First-principles data

Ba2ZrTiO6 (Fm-3m, No. 225) was studied in PBEsol, where its atomic volume equals 13.5 Å3/atom.
calcite-type gallium borate (+3% biaxial (10-10) strain at constant perpendicular cell length) was studied in r²SCAN, where its E_strain equals 21.30 meV per atom and its mean in-plane stress (negative in compression) equals 12.18 GPa.
Within PW91, an atomically thin sheet of indium monoselenide (InSe) (-1.5% in-plane biaxial strain) is found to have a CBM effective mass of 0.19 mₑ.
indium monosulfide (InS) (I4/mcm, No. 140) was studied in PBEsol, where its calculated lowest direct bandgap equals 0.207 eV. Experiment gives InS (β, orthorhombic) a smallest direct gap of 2.58 eV.
Sm2CoPtO6 (P2_1/c, No. 14) was studied in PBE+U, where its ΔHf equals -2.55 eV/atom.
Within r²SCAN, cubic BaTiO3 (Pm-3m) (-2.4% uniaxial strain along [110], other dimensions held) is found to have an E_strain of 8.351 meV per atom and an axial stress under uniaxial loading (tensile positive) of -8.997 GPa.
Ba2SrTi3O9 (Pm, No. 6) (+1.6% biaxial (001) strain at constant perpendicular cell length) was studied in PBE (remark: doubtful), where its hole effective mass (harmonic mean over directions) equals 1.323 mₑ.
Within PBEsol, TiMoCN (Cm, No. 8) (-3.6% biaxial strain parallel to (001)) is found to have a unit-cell parameter a of 4.912 Å, a unit-cell parameter b of 8.533 Å, a c lattice constant of 5.758 Å, a crystallographic density Dx of 7.012 g/cm3, an average nearest-neighbor distance of 1.989 Å and a shortest bond length from C to its first coordination sphere of 1.956 Å.
Within r²SCAN, TlTi5S8 (C2/m, No. 12) (+1.2% biaxial strain parallel to (001)) is found to have an E_strain of 1.355 meV per atom and a mean in-plane stress (negative in compression) of 1.201 GPa.
Within r²SCAN, trinickel tetrasulfide (Ni3S4) (Fd-3m, No. 227) (uniaxial [111] strain of +3%) is found to have a density of states within about 0.4 eV of the Fermi energy of 0.587 states/eV per atom, an E_strain of 5.637 meV per atom and an axial stress under uniaxial loading (tensile positive) of 4.123 GPa.
ordered Cd0.1Zn0.9 (Amm2, No. 38) (pressurized to 10 GPa) was studied in r²SCAN, where its maximum first-shell Cd–neighbour separation r_max equals 2.851 Å and its change in cell volume equals -8.766 %.
Within rev-vdW-DF2, boron phosphide (BP) (P-6m2, No. 187) (+2% biaxial (0001) strain at constant perpendicular cell length) is found to have an average nearest-neighbor distance of 1.890 Å, a shortest bond length from B to its first coordination sphere of 1.890 Å and a maximum first-shell B–neighbour separation r_max of 1.890 Å.
InGaAlP3 (Cm) (-4.5% uniaxial strain along [010], other dimensions held) was studied in PBE (remark: without LO-TO splitting), where its ω_max(Γ) equals 438 cm^-1.
Within GLLB-SC, gray selenium (uniaxial [11-20] strain of +2%) is found to have a calculated E_gap of 1.57 eV. Experiment gives unstrained Se (hexagonal selenium, P3121) a band gap of 1.8 eV (quoted experimental value).
Within PET-OMat-S (machine-learned potential), Ti4Si3Ge (P2/m) is found to have an atomic volume of 15.1 Å3/atom.
PtPdNi2Si4 (Pm) (+2% biaxial strain in the (001) plane, other dimensions held) was studied in PBEsol, where its density of states within about 0.2 eV of the Fermi energy equals 0.299 states/eV per atom.
MgCdZn2S4 (P3m1, No. 156) was studied in PBE, where its calculated lowest direct bandgap equals 1.603 eV.
Ti3MoSi3Ge (Pm) was studied in PBEsol, where its unit-cell parameter a equals 4.446 Å, its unit-cell parameter b equals 3.493 Å, its c lattice constant equals 7.528 Å, its crystallographic density Dx equals 5.632 g/cm3, its average nearest-neighbor distance equals 2.549 Å and its interaxial angle β in the conventional cell equals 91.15 degrees.
ordered Ge0.4Si0.6O2 (C2, No. 5) (-0.5% biaxial strain parallel to (001)) was studied in PBEsol+D3, where its calculated lowest direct bandgap equals 4.628 eV.
Within PBE, Y2VP2O2 (P-6m2, No. 187) (pressurized to 2.5 GPa) is found to have a unit-cell parameter a of 3.808 Å, a c lattice constant of 9.595 Å, a crystallographic density Dx of 4.447 g/cm3, an average nearest-neighbor distance of 2.246 Å and an average first-shell bond length around the P site of 2.694 Å.
Within PBEsol, B1 lead sulfide (uniaxial [001] strain of -1.5%) is found to have a lowest zone-centre optic mode frequency (negative when imaginary) of 69.76 cm^-1.
Within PBE, ordered In1.5Ga0.5S3 (R3, No. 146) is found to have a calculated E_gap of 0.20 eV.
Within GW (G0W0@PBE), Li4PCl (R-3m, No. 166) (-1.5% biaxial strain parallel to (0001)) is found to have a calculated E_gap of 1.89 eV.
Within PBE+U, Ba3MnGe5O14 (P321) is found to have a ΔHf of -2.52 eV/atom.